First-principles data

Q: What does PBE+D3 give for AgAu6 (001) (space group C2/m, no. 12) (12.7 Å thick layer)?
A: The work function Φ is 5.02 eV.

Task: estimate the GGA-PBEsol result for Ni3Te2 (010) (space group P21/m, no. 11) (7.5 Å thick layer).
Answer: work function Φ 4.72 eV

Q: What does GGA-PBE give for Sn2CuAu (10-10) (space group P-3m1, no. 164) (14.7 Å thick layer)?
A: The work function Φ is 4.27 eV.

Q: What does r²SCAN give for the (11-20) surface plane of Ca2N (dicalcium nitride) (space group R-3m, no. 166) (5.3 Å thick layer)?
A: The work function Φ is 2.36 eV.
Experimentally, Ca2N (R-3m) has a work function of 2.6 eV (photoemission).

Q: What does DFT-LDA give for CaBGeP (100) (space group P4/nmm, no. 129) (10.0 Å thick layer)?
A: The work function Φ is 3.96 eV.

Q: What does DFT-LDA give for B2 ruthenium aluminide (110) (10.5 Å thick layer)?
A: The work function Φ is 5.00 eV.

Task: estimate the r²SCAN result for Ni2KS2 (101) (space group I4/mmm, no. 139) (3.7 Å thick layer).
Answer: work function Φ 4.33 eV

Task: estimate the GGA-PBEsol result for NiRuGe4 (11-20) (space group R-3m, no. 166) (6.1 Å thick layer).
Answer: work function Φ 4.60 eV

Q: What does rev-vdW-DF2 give for ZnIr2Si2 (0001) (space group P-3m1, no. 164) (11.0 Å thick layer)?
A: The work function Φ is 5.24 eV.

Q: What does GGA-PBEsol give for In2PtSr (001) (space group Cmcm, no. 63) (16.0 Å thick layer)?
A: The work function Φ is 3.68 eV.

Q: What does GGA-PBEsol give for SnNiAg2 (100) (space group Pmn21, no. 31) (6.8 Å thick layer)?
A: The work function Φ is 4.68 eV.

Task: estimate the GGA-PBE result for PdIr4 (100) (space group C2/m, no. 12) (7.9 Å thick layer).
Answer: work function Φ 5.35 eV

Task: estimate the GGA-PBE result for hcp ruthenium metal (11-20) (space group P63/mmc, no. 194) (8.2 Å thick layer).
Answer: work function Φ 4.41 eV
In the lab, Ru (hexagonal close packed, P63/mmc) shows a work function of 4.71 eV.

Q: What does GGA-PBEsol give for CuScSi (10-10) (space group P-62m, no. 189) (16.4 Å thick layer)?
A: The work function Φ is 3.20 eV.

Task: estimate the GGA-PBEsol result for a (10-11) film of Sb (about 11 Å thick) (remark: doubtful: a label or description may not fit the structure that was computed).
Answer: work function Φ 4.53 eV

Q: What does r²SCAN give for PaSO (110) (space group F-43m, no. 216) (6.3 Å thick layer) (remark: doubtful: the cells may differ in a second way, such as a distortion that only some of them made, so their differences needn't come from the stated change)?
A: The work function Φ is 2.83 eV.

Task: estimate the GGA-PBE result for BiAlNiPd (100) (space group Pmn21, no. 31) (6.3 Å thick layer).
Answer: work function Φ 4.43 eV

Q: What does GGA-PBE give for TiGeSi (001) (space group C2/c, no. 15) (6.5 Å thick layer)?
A: The work function Φ is 3.96 eV.

Task: estimate the GGA-PBE result for BiNa (110) (space group P4/mmm, no. 123) (9.7 Å thick layer).
Answer: work function Φ 3.10 eV

Q: What does GGA-PBEsol give for a neutral Ti vacancy in a sheet of HfTi2Se6 (36-atom cell)?
A: The work function Φ is 5.88 eV.

Task: estimate the GGA-PBEsol result for Mo2W2Nb (010) (space group Fmm2, no. 42) (9.0 Å thick layer).
Answer: work function Φ 4.73 eV

Task: estimate the GGA-PBE result for FeB-type NiY (010) (space group Pnma, no. 62) (6.2 Å thick layer).
Answer: work function Φ 3.49 eV

Task: estimate the DFT-LDA result for NiAs-type nickel(II) selenide (10-10) (9.5 Å thick layer).
Answer: work function Φ 5.16 eV

Q: What does GGA-PBEsol give for TiNbN2 (10-10) (space group P-3m1, no. 164) (5.0 Å thick layer)?
A: The work function Φ is 4.11 eV.

Q: What does DFT-LDA give for a (001)-oriented slab of SnNiAu (roughly 12 angstroms thick)?
A: The work function Φ is 4.73 eV.

Q: What does vdW-DF-cx give for the (001) surface of Ta2NbGe6 (space group C222) (6.8 Å film)?
A: The work function Φ is 4.26 eV.

Q: What does GGA-PBE give for a (0001) film of Fe3Ni2 (about 8 Å thick ({111} on the underlying cubic axes))?
A: The work function Φ is 3.79 eV.

Task: estimate the vdW-DF-C09 result for Nb2CN (11-20) (space group P3m1, no. 156) (6.6 Å thick layer).
Answer: work function Φ 3.65 eV

Q: What does GGA-PBE give for Mo4Ti3 (110) (space group C2/m, no. 12) (12.7 Å thick layer)?
A: The work function Φ is 4.32 eV.

Q: What does GGA-PBEsol give for Nb5Te4 (001) (space group I4/m, no. 87) (5.5 Å thick layer)?
A: The work function Φ is 4.14 eV.

Task: estimate the GGA-PBEsol result for C11b tungsten disilicide (110) (9.1 Å thick layer).
Answer: work function Φ 4.43 eV
In the lab, WSi2 (I4/mmm) shows a work function of 4.62 eV.

Task: estimate the GGA-PBEsol result for Ru2TaTi (110) (space group P4/mmm, no. 123) (8.8 Å thick layer).
Answer: work function Φ 4.66 eV